{"formula": "Zn2SeS", "sg": "Pmc21", "xc": "DSH", "energy at which optical absorption first reaches 10 per micrometre [eV]": 4.582, "R at 589 nm [%]": 16.88, "refractive index at 589 nm": 2.394, "optical extinction coefficient at a wavelength of 589 nm": 0.000, "refractive index at 193 nm": 3.115, "optical extinction coefficient at a wavelength of 193 nm": 1.690}
{"formula": "Sr2ReCdO6", "sg": "Fm-3m, No. 225", "xc": "SevenNet-l3i5 (machine-learned potential)", "B_0 [GPa]": 126}
{"formula": "CuTlTe2", "sg": "I-42d, No. 122", "xc": "DFT (r2SCAN)", "mean atomic volume [A^3/atom]": 31.4}
{"formula": "NaSbTe2", "sg": "Fdd2, No. 43", "xc": "hybrid DFT (HSE06)", "remark": "doubtful: the cells may differ in a second way, such as a distortion that only some of them made, so their differences needn't come from the stated change", "theoretical bandgap energy [eV]": 1.14, "experimental value": "NaSbTe2 (alloy, Fm-3m): band gap = 0.47 eV"}
{"formula": "mawsonite (Cu6Fe2SnS8)", "xc": "DFT (r2SCAN)", "remark": "not the ground state", "magnetization M [μ_B/atom]": 0.43}
{"formula": "Ga4B3N7", "sg": "R3m, No. 160", "xc": "DFT-PBEsol", "mean atomic volume [A^3/atom]": 9.0}
{"formula": "CdAsP", "sg": "C2, No. 5", "xc": "DFT-PBEsol", "theoretical density [g cm⁻³]": 5.931, "average nearest-neighbor distance [Å]": 2.491, "lattice parameter a [Å]": 7.383, "unit-cell parameter b [Å]": 5.559, "lattice parameter c [Å]": 6.246, "β (conventional cell) [deg]": 107.5}
{"formula": "L21 TiCo2Al", "case": "under uniaxial strain of +3% in the [001] direction", "xc": "DFT (LDA)", "remark": "doubtful", "mean atomic volume [A^3/atom]": 11.5}
{"formula": "CO2-I", "xc": "HLE17", "average electron effective mass [m_e]": 0.83}
{"formula": "SrSc2O4", "sg": "Ama2, No. 40", "xc": "DFT-PBEsol", "remark": "doubtful: two programs disagree under PBEsol", "formation energy from the elements [eV/atom]": -3.21}
{"formula": "ThCuSbO", "sg": "P4/nmm, No. 129", "xc": "hybrid DFT (HSE06)", "density of states within about 0.2 eV of the Fermi energy [states/eV per atom]": 0.024}
{"formula": "GaIn4P2As3", "sg": "R3m, No. 160", "xc": "SCAN+rVV10", "remark": "doubtful: it includes the strain energy of another functional's geometry", "formation energy from the elements [eV/atom]": -0.30}